DFT results

NaLi3WO5 (P21, No. 4); r²SCAN; mean atomic volume 10 Å³ per atom
Nd3Gd(BO3)4 (P1, No. 1); r²SCAN; theoretical density 5.76 g/cm^3; energy relative to competing phases 12 meV/atom
AgPt2Se3 (P-3m1, No. 164); r2SCAN+rVV10; theoretical density 10.00 g/cm^3; energy relative to competing phases -13 meV/atom; E_coh per atom 4.28 eV atom⁻¹
LiRaF3 (Pm-3m, No. 221); an optimally tuned hybrid (PBE-based, with a spin-orbit correction); excess of the minimum direct energy gap over Eg as predicted by the optimally tuned hybrid 0.00 eV
HfTiZn2Al4 (P4/mmm, No. 123); r²SCAN; heat of formation -0.4 eV atom⁻¹
SrIr3B2 (P6/mmm); phonons alone in PBEsol, at 300 K; 300 K mean free path of conduction electrons 20.3 nm
CsHg4P3 (P4/mmm); r²SCAN; mean atomic volume 27 Å³ per atom
rock-salt ZrC (Fm-3m); r²SCAN; theoretical density 6.55 g/cm^3; E_coh per atom 7.65 eV atom⁻¹; total DOS at the Fermi energy 0.13 per eV per atom [observed: density 6.7 g/cm³ (theoretical density), cohesive energy 7.93 eV per atom (NaCl type)]
Sb2TeI (R-3m); rev-vdW-DF2; theoretical density 5.89 g/cm^3; energy relative to competing phases 13 meV/atom; total DOS at the Fermi energy 0.01 per eV per atom
MgZnO2 (Pna21); r²SCAN; highest piezoelectric coupling k² for thickness-longitudinal vibration 14.4 %; maximum longitudinal piezoelectric strain coefficient 15.8 pC/N; largest e33 over all crystal orientations 1.45 C/m²; largest transverse piezoelectric stress coefficient e31,f of a film clamped in plane 1.45 C/m²; highest longitudinal piezoelectric g constant 158.0 mV m/N; (e31,f²/ε)_max 26.5 GPa
yttrium indium oxide (YInO3) (R-3, No. 148); HSE06; theoretical VBM–CBM gap 4.7 eV [observed: YInO3 (P63cm): band gap 3.8 eV (powder, diffuse reflectance edge)]
Cu3Ga3Se4Br4 (P-4, No. 81); r²SCAN; maximum eigenvalue of the hole effective-mass tensor 16.22 m0; density of states effective mass of holes mdh 6.27 m0; energy separation between the highest and second-highest valence bands at the VBM k-point 0.00 eV; closest approach in energy of the top valence band to the next lower band around the VBM 0.00 eV; mean conduction-band effective mass parallel to the layers 0.22 m0
Sr3OI4 (P-1, No. 2); r2SCAN+rVV10; mean atomic volume 36 Å³ per atom
KTl2Bi (Fm-3m, No. 225); r2SCAN+rVV10; theoretical density 8.52 g/cm^3; energy relative to competing phases 0 meV/atom; E_coh per atom 2.29 eV atom⁻¹; total DOS at the Fermi energy 0.16 per eV per atom
Mo3O9·H2O (Cm); derived from perturbation theory for the dielectric response (r2SCAN); highest principal index of refraction 2.38; maximum principal-axis Born charge Z* for Mo 10.55 e
Lu3Al (Pm-3m, No. 221); r²SCAN; theoretical density 9.32 g/cm^3; energy relative to competing phases 42 meV/atom; E_coh per atom 4.35 eV atom⁻¹; total DOS at the Fermi energy 0.75 per eV per atom